Calculated properties

β-diplatinum silicide by r2SCAN => energy of formation -0.65 eV/atom; vs expt.: Pt2Si (I4/mmm): formation enthalpy = -0.64 eV/atom (298.15 K, calorimetry)
SnMoO4F2 (P-1) by HSEsol => energy of formation -2.08 eV/atom
TaNbC2 (P4/nmm, no. 129) by r2SCAN => energy of formation -0.67 eV/atom
LaNi2P2 (I4/mmm, no. 139) by r2SCAN => energy of formation -1.06 eV/atom
Sr3SnNb8O24 (P-1, no. 2) by r2SCAN => energy of formation -2.98 eV/atom
SrH2S4 (P-1, no. 2) by rev-vdW-DF2 => energy of formation -0.63 eV/atom
In15GeIrSi7O40 (P1, no. 1) by r²SCANh => energy of formation -2.14 eV/atom
LiIn2S3Cl (P4332, no. 212) by r²SCAN+rVV10 => energy of formation -1.13 eV/atom
Ag20Bi3PdF32 (I-42m) by r2SCAN => energy of formation -1.47 eV/atom
Na3Ga(PO4)2 (P-1) by r2SCAN => energy of formation -2.39 eV/atom
GeSb3Te6 (P21/m, no. 11) by r²SCAN+rVV10 => energy of formation -0.05 eV/atom
Ag3BiSe4 (C2/m) by r²SCAN+rVV10 => energy of formation -0.19 eV/atom
CrVO2F6 (Cm, no. 8) by r²SCAN+rVV10 => energy of formation -2.64 eV/atom
Tc3CO (P-3m1, no. 164) by PBEsol => energy of formation -0.54 eV/atom
SrCaHo2Sb2Se2 (I4/mmm, no. 139) by r2SCAN => energy of formation -1.77 eV/atom
scandium oxyfluoride (P42/m, no. 84) by r²SCAN+rVV10 => energy of formation -4.06 eV/atom